First-principles data

| Compound | Space group | Case | Method | Remark | Result | experiment |
|---|---|---|---|---|---|---|
| NbLi8O6 | P-1 | - | r2SCAN | - | volume 9 Å³ per atom | - |
| H12O4RhHfF12 | P-1 | - | r2SCAN+rVV10 | - | calculated band gap 0.7 eV | - |
| V15SbP64 | C2 | - | HSE06 | - | calculated band gap 0.3 eV | - |
| La4H | P-43m | spin-restricted | r2SCAN | - | formation energy -0.1 eV per atom | - |
| CeAsS | Pnma | - | r2SCAN | - | calculated band gap 0.0 eV | - |
| NaCu3O2 | Ibam | (010) surface | the study of adsorption in HSE06+D4 (starting from r2SCAN's structures) | - | adsorption energy of CO by HSE06+D4 -0.49 eV | - |
| CoFeSi | Pnma | - | r2SCAN | - | spin polarisation of the current, negative for the minority spin 67 %; lowest plasma frequency of any direction 4.41 eV; highest plasma frequency of any direction 5.02 eV; resistivity times mean free path 10.9 10⁻¹⁶ Ω m²; resistivity times mean free path, along the best axis 10.4 10⁻¹⁶ Ω m²; resistivity times mean free path, along the worst axis 11.6 10⁻¹⁶ Ω m² | - |
| GaPSe2S2 | P21/c | - | HSE06 | - | calculated least direct gap 2.59 eV; calculated band gap with spin-orbit coupling 2.54 eV | - |
| Ru2Ho3Ge3 | Cmcm | (001)-oriented surface | RPA, on RPBE's structures | - | adsorption energy of H in the RPA -0.74 eV | - |
| ZnGeBiAs | R3m | (11-20)-oriented surface | r2SCAN+rVV10 | perhaps lowered by a distortion | surface energy 0.3 J/m² | - |
| PtZr2Si2 | Immm | (011)-oriented surface | r2SCAN | - | surface energy 2.0 J/m² | - |
| SnAl2O5 | Cmcm | - | HSE06 | - | calculated band gap 5.1 eV | - |
| Ca2K3SbO6 | C2/m | - | r2SCAN+rVV10 | - | volume 15 Å³ per atom | - |
| ScCrTeO6 | P321 | neutral O vacancy | r2SCAN+U | - | change of the net moment by a vacancy 0.00 μB | - |
| PbRb3F6 | P2_1/c | - | HSE06 | - | calculated band gap 1.4 eV | - |
| CdLi2Sb | Fm-3m | (110)-oriented surface | r2SCAN+rVV10 | - | surface energy 0.6 J/m² | - |
| Pd5Mg4Sb4 | P-43m | - | r2SCAN+rVV10 | - | formation energy -0.6 eV per atom | - |
| Al2GaN3 | Cmc2_1 | - | r2SCAN+rVV10 | - | density 4.29 g/cm³; energy above competing phases 2 meV/atom; cohesive energy 5.51 eV/atom | - |
| Be15RuO16 | Cm | - | HSE06 | - | calculated band gap 3.3 eV | - |
| tetradymite-type Sb2Te2Se | - | - | HSE06 | - | calculated least direct gap 0.39 eV; calculated band gap with spin-orbit coupling 0.09 eV | band gap 0.34 eV (296 K, optical transmission) |
| Y3Sb2S | P-3m1 | - | r2SCAN | - | shear modulus 45 GPa; Young's modulus 112 GPa | - |
| Ga3AuNa | I4mm | - | r2SCAN+rVV10 | - | density 7.35 g/cm³; cohesive energy 3.04 eV/atom; states at Fermi level 0.36 per eV per atom | - |
| Al4Ta11 | P2/m | - | r2SCAN | - | density 13.45 g/cm³; energy above competing phases 24 meV/atom; cohesive energy 6.97 eV/atom; states at Fermi level 0.64 per eV per atom | - |
| BiSn3In | P2_1/m | (101)-oriented surface | r2SCAN+rVV10 | - | surface energy 0.4 J/m² | - |